Computed values

With anisotropic Eliashberg theory in r2SCAN, we obtain for La3RhSe2 (space group C2/m) (spin-orbit: if heavy) a superconducting temperature by anisotropic Eliashberg theory in r2SCAN, with any correction for spin-orbit coupling of 0.3 K.

With a calculation of effective masses (r2SCAN on HSE06's structure, without spin-orbit coupling), we obtain for wurtzite GaP (space group P63mc) a holes' distance to the next band at their edge of 0.00 eV.

With r2SCAN, we obtain for Zr2AlGe (space group Amm2) (spin-orbit: if heavy) a resistivity at 300 K of a square wire 8 nm wide in r2SCAN, with any correction for spin-orbit coupling of 24.5 μΩ cm.

Calculations on O7SrV3 (space group Pmmn) with r2SCAN+U yield a volume of 14 Å³/atom. Experimentally, O7SrV3 (Pmmn) has a volume of 13.44 Å³/atom (250 K, diffraction).